Simulation summary

crystal; space group; case; functional; remark; volume per atom [Å^3/atom]; expt.
TlGaSeTe; #164; -; r2SCAN+D3(BJ); -; 30.3; -
ordered Co₂Si₀.₇₅Ge₀.₂₅; #6; uniaxially strained by -1% along [010]; DFT (PBEsol); -; 10.4; -
Li₆SiWTe₈; #111; (001) plane strained biaxially by -1.6%; r2SCAN+rVV10; -; 32.7; -
CoNi₂Cu₂; #160; (0001) plane strained biaxially by +0.75%; r2SCAN meta-GGA; -; 11.0; -
FePt₂Mn; #47; uniaxially strained by -3% along [010]; PET-OMat-S (machine-learned potential); -; 13.0; -
ScN; P63/mmc; started as NiAs type; PET-OMAD-S (machine-learned potential); -; 11.5; ScN (Fm-3m): volume = 10.94 Å³/atom (diffraction)
NbTiSiGe; #6; -; SevenNet-0 (machine-learned potential); -; 15.9; -
MnGeN2; P3m1; +2% biaxial strain in the (0001) plane; DFT (PBE); not the ground state; 11.7; -
CoZn₄O₅; #156; -; PET-OMat-S (machine-learned potential); -; 12.4; -
ordered Sn₀.₂₅Ge₀.₇₅Se; #6; (001) plane strained biaxially by +3%; DFT-LDA; -; 23.8; -
bismuth(III) phosphate; #63; at 6 GPa; DFT (PBEsol); -; 12.6; BiPO4 (P21/m) at ambient pressure: volume = 13.44 Å³/atom (diffraction)
BaSrHfPbO₆; #25; -; r2SCAN meta-GGA; doubtful; 14.8; -
Sr₆CN₂S; #123; -; PET-OMAD-S (machine-learned potential); -; 24.3; -
MnSO₃F; #14; -; PBE+U; -; 14.6; -
Be4La2YScO10; P1; -1% uniaxial strain along [001]; DFT (PBEsol); -; 10.6; -
SnSSe; #1; -; DFT (PBEsol); -; 28.8; -